DFT results

When Ga3BiSe4Te2 (space group Cm) is calculated with DFT-r2SCAN (remark: doubtful: it includes the strain energy of another functional's geometry), the ΔE_f is -0.43 eV/atom.

When Ag2CdGeS4 (space group I-4) (+1.5% biaxial strain parallel to (001)) is calculated with LMBJ, the theoretical energy gap is 1.96 eV. As measured, unstrained Ag2CdGeS4 (orthorhombic, Pna2_1, Pna21) has a band gap of 2.32 eV.

When Heusler NbRu2Al (+0.8% [001] uniaxial strain) is calculated with SevenNet-0 (machine-learned potential), the mean atomic volume is 14.9 Å³ per atom. Measurements on unstrained NbRu2Al (Fm-3m) find a volume of 14.43 Å³/atom (diffraction).

We ran DFT-PBEsol on Sn2Ge7Si3 (space group P3m1) (+4.5% shear deformation between [1-100] and [11-20]) (remark: without LO-TO splitting) and found that its highest optical phonon frequency at Γ is 439 cm^-1.

When K2AgNbO4 (space group I-4) is calculated with DFT-HSE06, the cell parameter a is 5.672 Å, the lattice parameter c is 9.780 Å, the ρ_calc is 3.620 g cm⁻³, the average distance from each atom to its closest neighbor is 2.117 Å and the average distance from K to its 4 nearest neighbors is 2.671 Å.

When manganese ditelluride (space group P-3m1) (using the VTe2 cell parameters) is calculated with DFT (LDA) (remark: without LO-TO splitting), the highest optical phonon frequency at Γ is 256 cm^-1. Experiment gives unstrained MnTe2 (Pa-3) a highest zone-centre phonon of 183 cm⁻¹ (single crystal, polarised Raman scattering).

We ran vdW-DF3-opt1 on CaAgSI (space group R-3m) and found that its ΔE_f is -1.37 eV/atom.

When rock-salt titanium nitride is calculated with HISS, the theoretical energy gap is 0.00 eV. In the lab, TiN (Fm-3m) shows a band gap of 0 eV (rock-salt (B1), a metal, no gap).

When Y3GaInN5 (space group Imm2) is calculated with DFT-PBEsol, the mean atomic volume is 13.2 Å³ per atom.

We ran vdW-DF3-opt1 on AuCuCoSn (space group P3m1) (at 10 gigapascals) and found that its density of states within about 0.2 eV of the Fermi energy is 0.594 states/eV per atom and its average electron speed at the Fermi level is 3.736 10⁵ m/s.

We ran DFT-r2SCAN on Mg2BeHgTe4 (space group P-42m) (remark: doubtful) and found that its m_e* is 0.15 m0.

We ran SevenNet-l3i5 (machine-learned potential) on TiNbMoIr (space group F-43m) (remark: without LO-TO splitting) and found that its highest optical phonon frequency at Γ is 188 cm^-1.

We ran optB88-vdW on Ga3AlN3As (space group R3m) (remark: doubtful: it includes the strain energy of another functional's geometry) and found that its ΔE_f is -0.45 eV/atom.

When CsRbH4As2 (space group Pm) is calculated with DFT-r2SCAN (remark: without LO-TO splitting), the highest optical phonon frequency at Γ is 2120 cm^-1.

When osmium tetraphosphide (space group C222_1) (using the FeP4 cell parameters) is calculated with OFR2, the theoretical energy gap is 0.62 eV. Experimentally, unstrained OsP4 (r, CdP4 type, P21/c) has a band gap of 0.4 eV (powder, 300 to 500 K, thermal gap, twice the resistivity activation energy, resistivity vs temperature).

We ran GAM on Tl2HSeBr (space group P2_1/m) (+1.2% biaxial strain parallel to (001)) and found that its theoretical minimum direct band gap is 1.617 eV.

We ran DFT (LDA) on Ta3NbMo3Pt (space group Pmmm) (remark: doubtful: it includes the strain energy of another functional's geometry) and found that its mixing energy relative to Nb4Mo3Pt and Ta4Mo3Pt in the Pmmm structure is 2.493 meV per atom.

When VTi2Se4Te2 (space group C2/m) is calculated with r²SCAN+rVV10, the ρ_calc is 5.660 g cm⁻³, the average distance from each atom to its closest neighbor is 2.563 Å, the cell parameter a is 6.197 Å, the b is 10.72 Å, the lattice parameter c is 6.343 Å and the angle between the a and c axes of the conventional cell is 91.31 °.

We ran DFT-r2SCAN on NaN3 (space group P4/mmm) (remark: doubtful) and found that its ΔE_f is -0.11 eV/atom. When NaN3 (R-3m) is measured, the formation enthalpy is 5.19 kcal/mol (298 K).

When Sn2ZnO3 (space group P2_1/m) is calculated with DFT-HSE06, the lowest q = 0 optical phonon frequency ν_opt (minus sign if imaginary) is -47.28 cm^-1.

When AgCu2AsO4 (space group I-42m) is calculated with DFT-r2SCAN, the ΔE_f is -0.74 eV/atom.

We ran DFT-PBEsol on Ga2S2Te (space group Cc) (+3% uniaxial strain along [100]) and found that its lowest q = 0 optical phonon frequency ν_opt (minus sign if imaginary) is 49.84 cm^-1.

When Cu3AgGe2S4Te2 (space group P1) is calculated with DFT-HSE06, the theoretical energy gap is 1.12 eV.

We ran SCAN+rVV10 on TiPtSi (space group F-43m) (at 2 GPa) and found that its mean atomic volume is 16.3 Å³ per atom.